Computed values

Crystal & Space group & System & Method & Remark & Result & measured \\
\hline
MgTe & Fm-3m & -1% uniaxial strain along [111] & GW (G₀W₀@PBEsol) & - & calculated smallest direct gap 3.164 eV & unstrained MgTe (F-43m): band gap 3.6 eV \\
tetragonal Ga$_{2}$Al$_{3}$As$_{5}$ & I-4m2 & +1.6% (001) biaxial strain & PBE & without LO-TO splitting & highest zone-center phonon frequency 365 cm⁻¹ & - \\
Hf2Zr2C3N & R-3m & -1.2% biaxial strain in the (0001) plane & PBEsol & - & density of states within about 0.2 eV of the Fermi level 0.157 states/eV per atom; energy relative to the unstrained cell 6.313 meV/atom; mean in-plane stress, positive in tension -6.842 GPa & - \\
monoclinic Hf$_{3}$ZrO$_{8}$ & C2/m & -3% (001) biaxial strain & LAK & - & calculated smallest direct gap 4.386 eV & - \\
rhombohedral TaNb$_{2}$C$_{3}$ & R32 & uniaxial strain ε = +1.5% along [0001] & PBEsol & - & lattice constant a 5.225 Å; lattice constant c 8.707 Å; density 9.747 g/cm³; mean distance to the nearest neighbour 2.263 Å; shortest distance from Nb to its first shell of neighbours 2.263 Å; longest distance from Nb to its first shell of neighbours 2.274 Å & - \\
rhombohedral Sn$_{2}$SSe & R-3m & - & PBEsol & - & density 5.815 g/cm³; mean distance to the nearest neighbour 2.899 Å; lattice constant a 4.131 Å; lattice constant c 20.20 Å; mean distance from the Sn site to its 6 nearest neighbours 2.920 Å & - \\
orthorhombic Si$_{2}$GeO$_{6}$ & C222 & +1% (001) biaxial strain & PBE+D3(BJ) & doubtful & hole mass (harmonic mean over directions) 2.643 m_e & - \\
TiSe$_{2}$ & - & 2D form & HSEsol & doubtful: this k-mesh is coarse for a metal & work function 5.26 eV & - \\
cubic MoAl$_{12}$ & Im-3 & - & PBEsol & - & calculated band gap 0.00 eV & - \\
rhombohedral Li$_{8}$WO$_{6}$ & R-3 & - & MACE-MPA-0 (machine-learned potential) & - & volume 9.1 Å³ per atom & - \\
tetragonal TaNbS$_{5}$ & I4mm & - & PBE & - & formation energy -0.52 eV per atom & - \\
MnP-type VAs & - & - & PBEsol & - & volume 14.7 Å³ per atom & - \\
monoclinic CdCu$_{3}$O$_{4}$ & Pm & under biaxial strain of +3.6% in the (001) plane, other dimensions fixed & PBEsol & - & density of states at the Fermi level 0.732 states/eV per atom; mean in-plane stress, positive in tension 8.777 GPa & - \\
trigonal ZrSiC$_{2}$ & P3m1 & - & PBEsol & - & volume 13.1 Å³ per atom & - \\
FePtPdNi & Pmmm & - & PBEsol & - & lattice constant a 3.628 Å; lattice constant b 3.796 Å; lattice constant c 3.810 Å; density 13.17 g/cm³; mean distance to the nearest neighbour 2.625 Å; shortest distance from Pt to its first shell of neighbours 2.625 Å & - \\
Mo1 S6 Ta1 Zr1 & - & nanosheet, on the lattice of MoZrTaSe6 & r²SCAN & - & largest spin moment on one atom 2.013 μB & - \\
trigonal TiRu$_{3}$Al$_{2}$ & P-3m1 & - & LDA & doubtful: it includes the strain energy of another functional's geometry & formation energy -0.72 eV per atom & - \\
rhombohedral WNbC$_{2}$ & R-3m & cell parameters taken from CrNbC$_{2}$ & AM05 & - & density of states within about 0.2 eV of the Fermi level 0.400 states/eV per atom; mean Fermi velocity 7.251 10⁵ m/s & - \\
ZrWC2 & P-6m2 & +2.4% uniaxial strain along [1-100] & SevenNet-0 (machine-learned potential) & - & energy relative to the unstrained cell 4.736 meV/atom; uniaxial stress, positive in tension 5.520 GPa & - \\
monoclinic Mo$_{4}$Se$_{5}$Te$_{3}$ & Pm & -0.5% (001) biaxial strain & HSE06 & - & calculated smallest direct gap 1.309 eV & - \\
PtPdSe4 & P21/c & -3% biaxial strain in the (010) plane & PBEsol & - & volume 20.8 Å³ per atom & - \\
tetragonal NaInClBr & P4mm & - & PBEsol & without LO-TO splitting & highest zone-center phonon frequency 156 cm⁻¹ & - \\
SrCo2Ti2O8 & R-3 & - & r²SCAN & - & largest spin moment on one atom 0.000 μB & - \\
monoclinic VTaC$_{2}$ & P2/m & - & MACE-MPA-0 (machine-learned potential) & - & bulk modulus 304 GPa & - \\
In2Ga2SbAs3 & R3m & - & PET-OMat-S (machine-learned potential) & - & elastic constant C44 20.85 GPa; Poisson's ratio (Hill average) 0.282; Vickers hardness (empirical estimate) 3.593 GPa; longitudinal speed of sound in a polycrystal 3.866 km/s; transverse speed of sound in a polycrystal 2.130 km/s; elastic Debye temperature 231.9 K & - \\
beta-ThSi$_{2}$ & - & - & PBEsol & - & formation energy -0.68 eV per atom & formation enthalpy -174.1 kJ/mol (hexagonal, 298 K) \\
trigonal TiMoN$_{2}$ & P-3m1 & P-3m1 ordering, 62% unlike pairs & PBEsol & - & calculated band gap 0.00 eV & - \\
Ni3Au3Sn2 & Pm & - & PBE & - & formation energy -0.04 eV per atom & - \\
wurtzite GaN & - & +2% (0001) biaxial strain & r²SCAN & - & energy relative to the unstrained cell 12.22 meV/atom; mean in-plane stress, positive in tension 8.328 GPa & - \\
monoclinic AgNi$_{2}$Al$_{3}$ & P2/m & - & PBEsol & - & density of states within about 0.2 eV of the Fermi level 0.308 states/eV per atom & - \\
monoclinic HfZr$_{2}$WC$_{4}$ & Cm & uniaxial strain ε = -0.5% along [001] & PBE & - & density of states within about 0.2 eV of the Fermi level 0.292 states/eV per atom & - \\
cubic LaC$_{6}$ & Pm-3m & - & PBEsol & without LO-TO splitting & highest zone-center phonon frequency 1461 cm⁻¹ & - \\